DFT results

V8Rh (I4/mmm, No. 139), ε_[001] = -1.2%, uniaxial; PBEsol; average volume per atom 12.9 A^3/atom
α-quartz germanium dioxide (P3121, No. 152); SevenNet-0 (machine-learned potential); average volume per atom 14.3 A^3/atom; vs experimental value: volume 13.53 Å³/atom (diffraction)
BaRh2Sn (R-3m, No. 166); AM05; average volume per atom 24.8 A^3/atom
SrGeSSe (P4/mmm, No. 123); r2SCAN; average volume per atom 25.7 A^3/atom
Ta2Nb2CN (P3m1, No. 156); HSE06; average volume per atom 13.6 A^3/atom
PbSnSSe (R3m, No. 160), P = 1.5 GPa; r2SCAN; average volume per atom 26.3 A^3/atom
GaAl3As2PSb (Pm, No. 6); GFN1-xTB (tight binding); average volume per atom 22.9 A^3/atom
CaZr2Pt3 (P4/mmm, No. 123); AM05; average volume per atom 19.6 A^3/atom
BeZn2CdSe4 (P-42m, No. 111); r2SCAN; average volume per atom 22.6 A^3/atom
PtPdAl2 (Fm-3m, No. 225); TM; average volume per atom 14.2 A^3/atom
HfBe2 (P6/mmm, No. 191); PBEsol; average volume per atom 12.8 A^3/atom
AgPS (Pnma); r2SCAN; average volume per atom 20.8 A^3/atom
NaK2I3 (P-3m1); PET-OMat-S (machine-learned potential); average volume per atom 42.3 A^3/atom
MnFe5 (F-43m, No. 216), P = 5 GPa; HSE06; average volume per atom 13.0 A^3/atom
MoPt2 (Immm, No. 71), (100)-plane biaxial strain: -1.6%; HISS; average volume per atom 14.5 A^3/atom; vs experimental value: unstrained MoPt2 (Immm): volume 14.77 Å³/atom (diffraction)
TiRhPt (P63/mmc); r2SCAN; average volume per atom 14.7 A^3/atom
2H-WSe2 (P63/mmc), -3% uniaxial strain along [0001]; r²SCAN+rVV10; average volume per atom 20.2 A^3/atom; vs experimental value: unstrained WSe2 (P63/mmc): volume 20.15 Å³/atom (diffraction)
MgSnBi2 (I-42d, No. 122); r2SCAN; average volume per atom 37.7 A^3/atom
GaSnSb (P-3m1, No. 164), ε_[1-100] = +1.5%, uniaxial; LDA; average volume per atom 30.0 A^3/atom
In2AlSb3 (P3m1, No. 156); LDA; average volume per atom 31.9 A^3/atom
LuNa2GaS4 (I-4, No. 82); HSE06; average volume per atom 26.2 A^3/atom
Ba6SnGeO2 (Fm-3m, No. 225); LDA; average volume per atom 29.9 A^3/atom
Hf3Si2 (P4/mbm, No. 127), (110)-plane biaxial strain: -1%; HSE06; average volume per atom 17.8 A^3/atom
BaScSe2 (R-3m, No. 166); vdW-DF3-opt2; average volume per atom 26.3 A^3/atom